Benchmark for SrHgPb (P63mc)

Lattice constant a. Calculations give 5.046 Å with DFT-r2SCAN. In the lab it is 4.995 Å (cell quoted from ICSD entry 602710).

Lattice constant c. Calculations give 8.303 Å with DFT-r2SCAN. Experiment gives 8.172 Å (cell quoted from ICSD entry 602710).